Simulation summary

crystal	symmetry	case	method	remark	result	measured
Nb$_{3}$WCo$_{12}$	P4/mmm	-	r2SCAN meta-GGA	doubtful: it includes the strain energy of another functional's geometry	formation enthalpy 0.03 eV per atom	-
fluorite CaF$_{2}$	-	biaxially strained by -0.5% in the (111) plane	DFT-LDA	-	cell volume per atom 12.5 Å³ per atom	unstrained CaF2 (Fm-3m): volume 13.58 Å³/atom (diffraction)
Na$_{3}$CrO$_{3}$	P2$_{1}$3	-	PBE+U	-	largest local spin magnetic moment μ$_{spin}$ 2.870 μ_B	-
TlW6O18	P6mm	-	DFT (PBEsol)	-	cell volume per atom 14.5 Å³ per atom	-
tetragonal HfO$_{2}$	-	at 5 GPa	PET-OMAD-S (machine-learned potential)	-	cell volume per atom 10.6 Å³ per atom	HfO2 (P21/c) at ambient pressure: volume 11.53 Å³/atom (diffraction)
Sr$_{2}$HfGeO$_{6}$	Fm$\bar{3}$m	-	DFT-LDA	doubtful: it includes the strain energy of another functional's geometry	formation enthalpy -3.32 eV per atom	-
Sc$_{2}$GeHfO$_{6}$	R$\bar{3}$	at 3 GPa	r2SCAN+rVV10	-	electron band mass 1.30 m_e	-
Ca$_{4}$Ni$_{3}$F$_{14}$	P$\bar{6}$2m	-	PBE+U	-	largest local spin magnetic moment μ$_{spin}$ 1.830 μ_B	-
Hf$_{2}$Zr$_{2}$C$_{3}$N	R$\bar{3}$m	-3.6% biaxial (0001) strain at constant perpendicular cell length	SevenNet-l3i5 (machine-learned potential)	-	energy relative to the unstrained structure 62.67 meV atom⁻¹; mean biaxial stress (tension positive) -23.61 GPa	-
SnGeO$_{4}$	I$\bar{4}$m2	uniaxial [001] strain of +2.4%, laterally clamped	DFT (PBE)	-	calculated E$_{g}$ (direct) 1.222 eV	-
HfNiGe$_{2}$Si$_{2}$	F222	at 4.5 GPa	DFT (PBE)	-	N(E) within ~0.2 eV of E$_{F}$ 0.552 states/eV per atom	-
Hf2Te3S3	-	sheet, +3% biaxial strain in its plane	DFT-LDA	-	calculated band gap 0.00 eV	-
TaSnSe$_{4}$	P$\bar{3}$m1	-	DFT-LDA	doubtful: it includes the strain energy of another functional's geometry	formation enthalpy -0.52 eV per atom	-
LaCuZn	Imm2	-	DFT (PBE)	-	crystallographic density D$_{x}$ 6.898 g/cm3; ⟨d$_{NN}$⟩ 2.782 Å; a-axis length 4.555 Å; lattice parameter b 7.367 Å; c 7.684 Å; average La-site bond length (14 nearest neighbors) 3.284 Å	-
SiSn	Pmma	-	B3LYP	doubtful: the step to a band edge, which was taken from another method's bands, may not hold here	calculated E$_{g}$ (direct) 0.916 eV	-
anti-NiAs-type NbN	-	uniaxial [0001] strain of +3%, laterally clamped	MACE-MPA-0 (machine-learned potential)	without LO-TO splitting	highest Γ-point phonon frequency 559 1/cm	-